Simulation summary

WC predicts that the (010) surface of CaNi2P4 (Fddd) (4.6 Å film) (remark: doubtful) has an electronic density of states near the Fermi level (within about 0.2 eV) of 0.451 states/eV per atom.
DFT-PBEsol predicts that a neutral phosphorus-on-nickel antisite (next to 2 Ge and 2 P) in tetragonal La2Ni4GeP3 (P4mm) (30-atom cell, from the pure elements) has an E_form of 1.78 eV.
DFT-PBEsol gives Mg substituting for Pd in PdSe2 (Pa-3) (1 in 8) a ΔE_sub of -1.14 eV.
DFT-HSE06 gives tetragonal TiNb3C2N2 (100) (I4/mmm) (10.9 Å film) (remark: doubtful: it includes the strain energy of another functional's geometry) an E_surf of 1.44 J m⁻².
MGGAC predicts that a neutral hafnium-site vacancy (site 2 of 4) in rhombohedral Hf4Zr3C7 (R3m) (42-atom cell) has an electronic density of states near the Fermi level (within about 0.4 eV) of 0.247 states/eV per atom.
DFT-r2SCAN gives a neutral oxygen-site vacancy (next to 3 Si) in trigonal CdGa2SiO6 (P-3m1) (40-atom cell, from the pure elements) an E_form of 6.24 eV.
DFT-r2SCAN predicts that a substitutional tantalum impurity at the zirconium site in rhombohedral barium zirconium oxide (R-3c) (1 in 6) (remark: doubtful) has a total spin moment per cell of 0.256 Bohr magnetons and a maximum atom-resolved spin moment of 0.067 Bohr magnetons.
SG4 predicts that a substitutional silver impurity at the palladium site in tetragonal YPdAl5 (P4/mmm) (1 in 4) has a ΔE_sub of 2.25 eV.
DFT-HSE06 predicts that monoclinic BaAg3Sb2 (110) (C2/m) (4.4 Å film) (remark: doubtful: it includes the strain energy of another functional's geometry) has an E_surf of 0.53 J m⁻².
r²SCAN+D3(BJ)-ATM predicts that monoclinic MoIr5 (010) (C2/m) (5.8 Å film) has an electron work function of 5.13 eV.
MACE-MPA-0 (machine-learned potential) predicts that Au substituting for Pt in YbPt2 (Fd-3m) (1 in 16) has a ΔE_sub of 0.43 eV.
DFT-HSE06 gives body-centered cubic elemental sodium an atomic volume of 37.7 Å³/atom. When it is measured, the volume is 37.71 Å³/atom (5 K, diffraction).
r²SCAN+SOC gives the (010) surface of BaCu2P4 (Fddd) (12.6 Å film) an electron work function of 3.61 eV.
DFT-PBEsol predicts that a (010)-oriented slab of Cd4ZnS5 (about 10 Å thick ({110} on the underlying cubic axes)) has a valence band maximum below the vacuum level of 5.94 eV.
WC predicts that monoclinic Pd8ZnIn2 (110) (C2/m) (7.8 Å film) (remark: doubtful: it includes the strain energy of another functional's geometry) has an E_surf of 1.79 J m⁻².
DFT-r2SCAN gives a neutral Ag-on-Rh antisite in RhAg7 (Fm-3m) (32-atom cell) an average outward movement of the atoms coordinating the defect site of 0.029 Å and a greatest distance moved by any host atom of 0.029 Å.
BEEF-vdW predicts that the (11-20) surface of Zr4ZnInC2 (P-6m2) (8.3 Å film) has a theoretical energy band gap of 0.00 eV.
DFT-PBEsol gives monoclinic ZrTiB (Cm) a formation energy per atom of -0.47 eV per atom.
DFT-r2SCAN predicts that tetragonal RhCo2 (001) (P4/nmm) (10.4 Å film) has a total magnetic moment per atom of 1.61 μ_B/atom.
DFT-HSE06 predicts that rhombohedral In2GaN3 (R3) has a theoretical largest energy gap near the Fermi level of 1.230 eV and a theoretical HOMO-LUMO energy gap ΔEHL of 1.230 eV.
DFT (LDA) gives cubic NaBaSrO6I (F-43m) a conduction-band effective mass of 0.48 m₀.
DFT-r2SCAN gives HfTiGe (P31m) a cell length a of 7.051 Å and a c lattice constant of 3.691 Å.
DFT-PBEsol predicts that ScIn4AlN6 (P3m1) has a theoretical largest energy gap near the Fermi level of 0.567 eV and a theoretical HOMO-LUMO energy gap ΔEHL of 0.567 eV.
r²SCAN+SOC predicts that tetragonal HfAuAg (110) (P4/mmm) (5.0 Å film) has an electron work function of 4.46 eV.
r²SCAN+D3(BJ)-ATM gives a substitutional zirconium impurity at the vanadium site in monoclinic tricalcium divanadate (C2/m) (1 in 8) a total spin moment per cell of 1 Bohr magnetons and a maximum atom-resolved spin moment of 0.676 Bohr magnetons.
PBEsol+DMFT gives Bi substituting for Ni (site 1 of 2) in BaNi4O8 (R-3m) (6.25% Bi) a maximum long-time d-shell magnetic moment in the paramagnetic phase of 0.948 Bohr magnetons and a maximum equal-time d-shell moment of 1.353 Bohr magnetons.
r²SCAN+rVV10 predicts that the (110) surface of Ag3Cu7 (P4/mmm) (4.0 Å film) has an electron work function of 4.55 eV.
DFT-HSE06 predicts that tetragonal Al2AsBi (110) (I-42d) (10.6 Å film) has a theoretical Eg (direct) of 1.470 eV.
DFT-PBEsol gives a neutral Na vacancy (site 1 of 2) in Na3GaF6 (R-3) (30-atom cell) a total spin moment per cell of 1 Bohr magnetons and a maximum atom-resolved spin moment of 0.107 Bohr magnetons.
r²SCAN+rVV10 predicts that a substitutional tungsten impurity at the scandium site (next to 2 As and 3 S) in monoclinic Sc8As4S3 (C2/m) (1 in 16) has an electronic density of states near the Fermi level (within about 0.4 eV) of 0.412 states/eV per atom.
SCAN gives the neutral oxygen interstitial in trigonal CsCaSbCl6 (P312) (27-atom cell) a theoretical largest energy gap near the Fermi level of 3.037 eV and a theoretical HOMO-LUMO energy gap ΔEHL of 3.037 eV.
DFT-r2SCAN gives hexagonal Y2IrGa3 (10-10) (P6_3/mmc) (4.7 Å film) an electron work function of 2.96 eV.